formula & symmetry & system & theory & remark & result & measured \\
\hline
CaPb2SnTe4 & P2/m & - & DFT (PBEsol) & - & computed VBM–CBM gap 0.47 eV & - \\
LaCo3Cu2 & P6/mmm & - & r2SCAN meta-GGA & - & V/N 14.9 Å3/atom & - \\
Rh2Ge & P-62m, no. 189 & - & HISS & - & computed VBM–CBM gap 0.00 eV & - \\
SrAuGaN & P4/nmm & - & PET-MAD-S 1.6 (machine-learned potential) & - & bulk elastic modulus 79 GPa & - \\
VTe2 & P-3m1, no. 164 & - & rVV10+SOC & - & near-Fermi-level density of states (DOS, window half-width ≈ 0.2 eV) 0.876 states/eV per atom; largest local magnetic moment (spin contribution) 1.328 μB; largest single-atom μ_orb (magnitude) 0.034 μB & - \\
PbZnS2 & Pmn2_1, no. 31 & - & DFT (PBEsol) & - & V/N 23.9 Å3/atom & - \\
PbLaAgSeTe2 & Cmcm, no. 63 & - & DFT (PBEsol) & - & reciprocal of the direction-averaged inverse hole effective mass 0.554 mₑ; arithmetic mean of the Voigt and Reuss shear moduli 16.05 GPa; E_VRH 43.31 GPa; νH 0.349; polycrystalline longitudinal sound velocity 3.021 km s⁻¹ & - \\
SrPb4Se5 & Immm, no. 71 & - & MACE-MPA-0 (machine-learned potential) & - & arithmetic mean of the Voigt and Reuss shear moduli 22.93 GPa; E_VRH 58.55 GPa; νH 0.277; polycrystalline longitudinal sound velocity 3.224 km s⁻¹; transverse sound velocity vt of the polycrystalline aggregate 1.791 km s⁻¹; Debye temperature from elastic constants 190.2 K & - \\
B2 PdAl & - & shear strain of +2.25% between the [110] and [001] directions & DFT (PBEsol) & - & near-Fermi-level density of states (DOS, window half-width ≈ 0.2 eV) 0.315 states/eV per atom; average Fermi velocity 10.41 10⁵ m/s; energy relative to the unstrained structure 2.022 meV atom⁻¹; shear stress τ 2.121 GPa & - \\
ordered Cd0.25Hg0.75Te & I-42m, no. 121 & shear strain of +2.25% between the [001] and [110] directions & DFT (PBEsol) & - & min. optical phonon freq. at Γ (imag. as negative) 20.99 1/cm & - \\
Mg3ZnSi2 & Pn-3m & - & HSE06 hybrid DFT & - & V/N 20.2 Å3/atom & - \\
AuLiIn2O4 & P-6m2, no. 187 & at 4 GPa & r2SCAN meta-GGA & without LO-TO splitting & ω_max(Γ) 917 1/cm & - \\
CeScSi & I4/mmm, no. 139 & -2% biaxial strain parallel to (001) & DFT (PBEsol) & - & V/N 22.0 Å3/atom & unstrained CeScSi (I4/mmm): volume = 24.26 Å³/atom (diffraction) \\
ordered ZnSe0.75Te0.25 & P3m1, no. 156 & - & PET-MAD-S 1.6 (machine-learned potential) & - & bulk elastic modulus 56 GPa & - \\
Hf2ZrCu & P4/mmm, no. 123 & - & rSCAN & - & heat of formation -0.07 eV per atom & - \\
orthorhombic ZnGeN2 & Pna2_1, no. 33 & +2.25% biaxial strain in (001), no Poisson relaxation & r2SCAN meta-GGA & - & energy relative to the unstrained structure 15.54 meV atom⁻¹; mean biaxial stress (tension positive) 9.260 GPa & - \\
matlockite-type BaFCl & P4/nmm & - & DFT (PBEsol) & - & computed VBM–CBM gap 5.22 eV & - \\
TiCu2Al & Fm-3m & - & PET-OMAD-S (machine-learned potential) & - & heat of formation -0.32 eV per atom & - \\
SrSn2Sb2 & R-3m, no. 166 & - & PET-OMat-S (machine-learned potential) & - & min. optical phonon freq. at Γ (imag. as negative) 34.82 1/cm & - \\
MnFeSe2 & P-4m2, no. 115 & - & rVV10 & doubtful: the run may have ended in a false, metastable or unconverged electronic or spin state & V/N 18.9 Å3/atom & - \\
PbB2SnO6 & R-3 & +3% uniaxial strain along [0001] & PET-OMAD-S (machine-learned potential) & - & energy relative to the unstrained structure 2.329 meV atom⁻¹; uniaxial stress (tension positive) 1.961 GPa & - \\
TaPtGa & F-43m & -2% uniaxial strain along [110] & PET-OMAD-S (machine-learned potential) & - & energy relative to the unstrained structure 4.197 meV atom⁻¹; uniaxial stress (tension positive) -3.683 GPa & - \\
In3Ga2AlP6 & P3m1, no. 156 & - & PET-MAD-S 1.6 (machine-learned potential) & - & heat of formation -0.44 eV per atom & - \\
ordered InP0.25Sb0.75 & R3m, no. 160 & - & HSE06 hybrid DFT & - & computed VBM–CBM gap 0.00 eV & - \\
YSc2 & R-3m, no. 166 & - & r2SCAN meta-GGA & - & unit-cell edge length a 3.420 Å; c-axis lattice parameter 24.40 Å; crystallographic density Dx 3.604 g/cc; average nearest-neighbor distance 3.276 Å & - \\
MgB2GeO6 & R-3 & +1.5% biaxial strain in the (11-20) plane & DFT-LDA & - & energy relative to the unstrained structure 4.093 meV atom⁻¹; mean biaxial stress (tension positive) 4.976 GPa & - \\
TiTaSnSe6 & P3m1, no. 156 & - & r2SCAN+D3(BJ) & - & heat of formation -0.85 eV per atom & - \\
AuInSb2 & P4mm, no. 99 & - & HSE06 hybrid DFT & - & min. optical phonon freq. at Γ (imag. as negative) 19.51 1/cm & - \\
ordered Mg0.2Cd0.2Zn0.6S & R3m, no. 160 & uniaxially strained by +2% along [1-100] & r2SCAN meta-GGA & - & computed VBM–CBM gap 2.15 eV & - \\
ordered Mg0.4Zn0.6O & Cm, no. 8 & - & HSE06 hybrid DFT & without LO-TO splitting & ω_max(Γ) 600 1/cm & - \\
MgHf2Ir3 & P4/mmm, no. 123 & in the MgNb2Ir3 lattice & HSE06 hybrid DFT & - & computed VBM–CBM gap 0.00 eV & - \\
Be4CdTe5 & I-4m2 & -1.6% uniaxial strain along [001] & HSE06 hybrid DFT & - & unit-cell edge length a 4.096 Å; c-axis lattice parameter 29.16 Å; crystallographic density Dx 5.340 g/cc; average nearest-neighbor distance 2.484 Å; shortest Be–neighbor distance in the first coordination shell 2.443 Å; longest Be–neighbour distance in the first coordination sphere 2.462 Å & - \\